Computed values

Experimentally, HInO2 (Pmn21) has an optical gap of 3.7 eV (at an unstated temperature, by diffuse reflectance, on a powder). PBE0@PBE predicts that HInO2 in Pmn21 (-2.4% biaxial strain in the (001) plane) has a calculated smallest direct gap of 4.124 eV.
PBE gives ordered In₀.₂₅Al₀.₇₅N in P3m1 (-1% biaxial strain parallel to (0001)) a volume of 12 Å³ per atom.
MACE-MPA-0 (machine-learned potential) predicts that GaAl₂AsSb₂ in Cm has an elastic Debye temperature of 271.8 K.
PBEsol gives ordered Sn₀.₂Si₀.₈C in Imm2 (-0.5% biaxial strain parallel to (001)) a longest distance from Sn to its first shell of neighbours of 2.146 Å and a strain normal to the (001) plane of 0.375 %.
PBE+rVV10L predicts that W₃NbS₇Se in P3m1 has a density of states within about 0.4 eV of the Fermi level of 0.196 states/eV per atom.
PBEsol predicts that K₂CoNiF₆ in P4/mmm (+0.5% biaxial strain parallel to (001)) (remark: doubtful: the run may have ended in a false, metastable or unconverged electronic or spin state) has a lattice constant a of 4.013 Å, a lattice constant c of 8.052 Å, a density of 3.966 g/cm³, a mean distance to the nearest neighbour of 2.166 Å, a shortest distance from Co to its first shell of neighbours of 2.007 Å and a longest distance from Co to its first shell of neighbours of 2.024 Å.
PBE predicts that Y₂GeSiO₇ in Cm (-1.5% [001] uniaxial strain) has an electron effective mass of 0.48 electron masses.
PBE0@PBE gives AgNa4Cl5 in Immm a calculated band gap of 5.0 eV.
PBEsol predicts that B2 AuMg in Pm3̄m (remark: doubtful) has a mean Fermi velocity of 13.44 10⁵ m/s.
PET-OMAD-S+D3(BJ) (machine-learned potential) predicts that Ga₅AlP₆ in Cm (-1% biaxial strain parallel to (001)) has a volume of 19 Å³ per atom.
PBE gives B2 YRh (remark: without LO-TO splitting) a highest zone-center phonon of 136 cm⁻¹.
PET-OMAD-S (machine-learned potential) gives AgBiAsI in Pmc2₁ (remark: doubtful: it relaxed to a cell whose proportions differ from the given one's by over 8%) a bulk modulus of 27 GPa.
PBE0@PBE predicts that ZnWO₄ in F4̄3m (using the ZnTeO₄ cell parameters) has a calculated band gap of 7.4 eV.
GW (G₀W₀@LDA) predicts that LiH in Fm-3m (+1.6% uniaxial strain along [111]) has a calculated smallest direct gap of 4.640 eV.
r2SCAN predicts that hcp Au in P6₃/mmc ([11̄00], [0001] shear strain component = +1.8%) (remark: without LO-TO splitting) has a highest zone-center phonon of 134 cm⁻¹.
LDA gives SrCaZrTiO₆ in P4̄2c (+2% [001] uniaxial strain) a mean transverse strain of -0.574 %.
PBE predicts that MoMn₃O₈ in P2/m (-1% biaxial strain parallel to (001)) has a volume of 10 Å³ per atom.
In experiments on NbN (P-6m2), the volume is 10.44 Å³/atom (diffraction). r2SCAN gives WC-type NbN in P-6m2 a volume of 11 Å³ per atom.
PBEsol predicts that YAlSe₃ in R3̄c has a lowest optical phonon at the zone centre (negative if imaginary) of -96.70 cm⁻¹.
PBE gives Ba₂Ge in Pnma (+2% [100] uniaxial strain) (remark: doubtful: the gap is so narrow that the bands may be crossed or inverted) a calculated smallest direct gap of 0.059 eV.
GW (G₀W₀@LDA) predicts that ordered In₀.₅Al₀.₅Sb in P4̄m2 (at a pressure of 4 GPa) has a calculated smallest direct gap of 1.431 eV.
Experiment gives TaN (phase not stated) a bulk modulus of 288 GPa. PBE predicts that rock-salt TaN has a bulk modulus of 334 GPa.
Experimentally, unstrained ZnS (hexagonal (C6v)) has an electron mass of 0.28 m_e (single crystal). PBEsol predicts that ZnS in P6₃mc (biaxially strained by +1.6% in the (112̄0) plane, cell otherwise fixed) has an electron effective mass of 0.16 electron masses.
Measurements on VN (Fm-3m) find a Debye temperature of 420 K (B1, calorimetric, computed per mole of metal atoms, not per mole of all atoms, low-temperature specific heat). GFN1-xTB (tight binding) predicts that rock-salt VN in Fm3̄m has a longitudinal speed of sound in a polycrystal of 5.832 km/s, a transverse speed of sound in a polycrystal of 2.600 km/s and an elastic Debye temperature of 431.9 K.
PBE+D3 predicts that ordered Ga₀.₅Al₀.₅P in P3m1 (+0.75% [112̄0] uniaxial strain) has an electron effective mass of 0.39 electron masses.
CHGNet 0.3.0+D3(BJ) (machine-learned potential) gives KLaSn₂O₆ in P4/mmm (+1% [001] uniaxial strain) an energy relative to the unstrained cell of 0.852 meV/atom and a uniaxial stress, positive in tension of 1.886 GPa.
PBEsol predicts that ScH3O3 in P63/m (remark: without LO-TO splitting) has a highest zone-center phonon of 3577 cm⁻¹.
LDA predicts that GdBi in Fm3̄m (+1.6% biaxial strain parallel to (111)) has a mean Fermi velocity of 7.017 10⁵ m/s and a largest spin moment on one atom of 7.049 μB.
PBE+D3(BJ) gives ordered W₀.₂₅Mo₀.₇₅S₂ in P6̄m2 (+2% biaxial strain parallel to (0001)) a volume of 18 Å³ per atom.
PBE predicts that MgS₂ in R3̄m (initial space group R3̄m) has a lattice constant a of 3.977 Å, a lattice constant c of 13.72 Å, a density of 2.343 g/cm³, a mean distance to the nearest neighbour of 2.270 Å and a shortest distance from Mg to another atom of 2.608 Å.
SevenNet-0+D3(BJ) (machine-learned potential) predicts that NaPF₄ in Cmcm (remark: without LO-TO splitting) has a highest zone-center phonon of 680 cm⁻¹.
PBE predicts that Na₂NiVO₄ in C2/m has a largest spin moment on one atom of 1.472 μB.